Calculated properties

## Ti2WAl in P4/mmm, no. 123
PBEsol+DMFT results
largest lasting moment of a d shell in the paramagnet: 0.071 μB
largest instantaneous moment of a d shell: 1.613 μB
mass enhancement of the quasiparticles: 1.093

## SbSeCl in P6_3mc, no. 186
rev-vdW-DF2 results
calculated band gap: 0.86 eV

## MgLiCuSnSe4 in I-4
DFT (PBEsol) results
transverse speed of sound in a polycrystal: 1.897 km/s
elastic Debye temperature: 219.0 K

## Y2Ge2O7 in C2/m, -1% biaxial strain in the (001) plane
CHGNet 0.3.0+D3(BJ) (machine-learned potential) results
volume: 14.2 Å³/atom
experiment: unstrained Y2Ge2O7 (P41212): volume = 13.02 Å³/atom (diffraction)

## TaAl in Cmmm
DFT (PBEsol) results
transverse speed of sound in a polycrystal: 2.572 km/s
elastic Debye temperature: 337.6 K

## Cs2SnZn2Te4 in C2/m
DFT (PBEsol) results
bulk modulus: 23 GPa

## ordered GaP0.2As0.8 in I-4m2, no. 119
DFT (PBEsol) results
bulk modulus: 72 GPa

## SnGeSi in P3m1, no. 156, +1% biaxial strain in the (0001) plane
revTPSS results
density of states within about 0.2 eV of the Fermi level: 0.039 states/eV per atom